Ge1 O4 Si1 (Fdd2, no. 43) (+3% [001] uniaxial strain, lateral dimensions fixed) was studied in r2SCAN, where its computed direct band gap equals 4.903 eV. bismuth(III) selenide (Bi2Se3) (P31c, no. 159) (+2% (10-10) biaxial strain, out-of-plane dimension fixed) was studied in revM06, where its computed direct band gap equals 2.785 eV. When unstrained Bi2Se3 (tetradymite, R-3m) is measured, the band gap is 0.27 eV (298 K). ilmenite-type zinc metasilicate (under biaxial strain of +1% in the (10-10) plane) was studied in HSE06, where its computed direct band gap equals 5.906 eV, its harmonic average of the effective mass of holes over crystal directions equals 1.718 m_0, its E_strained − E_unstrained equals 1.857 meV per atom and its half-trace of the in-plane stress tensor (compression negative) equals 3.417 GPa. Ga3 In1 N4 (R3m, no. 160) was studied in r2SCAN+rVV10, where its computed direct band gap equals 0.877 eV. Experimentally, Ga3 In1 N4 (alloy, P63mc) has a band gap of 2.55 eV (film, 105 nm, 295 K, optical transmission). Within PBE0, C3H5ClN2O (P2_1/c, no. 14) is found to have a computed direct band gap of 6.695 eV. Within HSE06+D3, C6H8O5 (P2/c, no. 13) (P = 4 GPa) is found to have a computed direct band gap of 4.297 eV. C6H14P4O4Te2 (P-1, no. 2) (under biaxial strain of -1.2% in the (001) plane) was studied in rVV10, where its computed direct band gap equals 0.623 eV. Within HSE06, perovskite rubidium calcium hydride (under biaxial strain of +1.6% in the (001) plane) is found to have a computed direct band gap of 4.473 eV, an E_strained − E_unstrained of 1.500 meV per atom and a half-trace of the in-plane stress tensor (compression negative) of 0.881 GPa.